Simulation summary

InB5N4P2 (space group Amm2, no. 38), 4.5 GPa by GFN1-xTB (tight binding) (remark: doubtful: it relaxed to a cell whose proportions differ from the given one's by over 8%) => DOS near EF (about ±0.4 eV) 0.137 states/eV per atom
pyrophanite (MnTiO3), at the lattice parameters of ZnTiO3 by HSEsol => calculated VBM–CBM gap 2.90 eV
tetragonal Cu2S, uniaxial [110] strain of +1% by LDA (remark: doubtful) => directionally averaged hole effective mass (harmonic mean) 0.994 m_e [observed: Cu2S (P21/c): hole mass = 1.82 m_e (2.2e+19 carriers per cm³, 300 K, undoped)]
Ni8Ge5Si3 (space group Pm, no. 6), shear strain of +4.5% between the [100] and [010] directions by r2SCAN => DOS near EF (about ±0.4 eV) 0.294 states/eV per atom
GeSiO4 (space group I-4, no. 82) by PBEsol => formation energy per atom -2.28 eV per atom
hcp Pb (space group P63/mmc, no. 194) by EAM (force field) => atomic volume 30.4 Å³ per atom [observed: volume = 29.31 Å³/atom (diffraction)]
mercury zinc bromide (HgZnBr4), two-dimensional (2D) nanosheet, at the lattice parameters of HgZnCl4 by HSE06 => calculated VBM–CBM gap 3.00 eV
tin selenide (SnSe) (space group P42/mmc, no. 131), at the lattice parameters of PtSe by PBEsol (remark: doubtful) => DOS near EF (about ±0.2 eV) 0.474 states/eV per atom
cadmium zinc sulfide (Cd2ZnS3) (space group I-4m2, no. 119), biaxial ε∥ = -3%, (001) plane by PET-OMat-S (machine-learned potential) => atomic volume 23.5 Å³ per atom
In-Al compound InAl2 (space group I4/mmm, no. 139), 8 GPa by PBEsol => DOS near EF (about ±0.2 eV) 0.408 states/eV per atom
SnTi3S8 (space group P-4) by r²SCANh => calculated minimum vertical band gap 2.347 eV
GeSi2C2Sn (space group P3m1, no. 156) by RPBE (remark: doubtful: it includes the strain energy of another functional's geometry) => formation energy per atom 0.48 eV per atom